DFT results

monoclinic ordered In₀.₆Ga₀.₄P₀.₈Sb₀.₂ (Cm) by HSE06 → volume 25.1 Å³ per atom
trigonal Hg₃Zn₃S₅Se (P3m1), on the lattice of Cd3Zn3S5Se by HSE06 → theoretical smallest direct gap 1.370 eV
GeS2 (P21/c), on the lattice of SiS2 by HSE06+D3(BJ) → theoretical smallest direct gap 3.278 eV
scheelite-type LuVO₄ (I4₁/a), at 10 GPa by HSE06 (remark: without LO-TO splitting) → top optical phonon 905 cm⁻¹ [observed: LuVO4 (I41/a) at ambient pressure: highest zone-centre phonon 830 cm⁻¹ (Raman)]
InAl2GaAs2Sb2 (Pm) by MS0 → volume 27.4 Å³ per atom
trigonal BaCa₂Br₆ (P3̄1m), +2.4% uniaxial strain along [0001], other dimensions held by r2SCAN → lowest optical phonon at the zone centre (negative if imaginary) 29.83 cm⁻¹
rhombohedral Sr₃Ca₃SnS₈ (R3̄m), +3% uniaxial strain along [11-20] by r2SCAN → energy relative to the unstrained cell 5.173 meV/atom, uniaxial stress, positive in tension 2.079 GPa
rhombohedral Mo₂GaC (R3m) by r2SCAN → density of states within about 0.2 eV of the Fermi level 0.485 states/eV per atom, mean Fermi velocity 4.779 10⁵ m/s
triclinic BiSb₃Nb₄O₁₆ (P1) by r2SCAN → hole mass (harmonic mean over directions) 1.675 m_e, highest zone-centre vibration of the computed cell 899.5 cm⁻¹, energy of mixing from BiNbO4 and SbNbO4 in the P-1 structure -2.593 meV/atom
trigonal BiGa₂Al₃As₆ (P3m1) by PET-OMat-S (machine-learned potential) → lowest optical phonon at the zone centre (negative if imaginary) 11.15 cm⁻¹
InVO4 (Cmcm) by SCAN → theoretical band gap 3.48 eV
cubic ordered Mg₀.₇₅Hg₀.₂₅S (P4̄3m), +1% biaxial strain in the (110) plane by PBEsol → static permittivity 8.9
rhombohedral Y₆SbO₁₂ (R3̄) by HSE12s → density of states within about 0.4 eV of the Fermi level 0.427 states/eV per atom
trigonal TaZrMoS₆ (P3m1) by r2SCAN+D3(BJ) → volume 19.7 Å³ per atom
CuSc2AsS2 (I-4m2) by r2SCAN+D3(BJ)+SOC → mean electron mass 1.09 electron masses
tetragonal YCrSi (P4/nmm) by optB88-vdW (remark: not the ground state; doubtful) → volume 18.0 Å³ per atom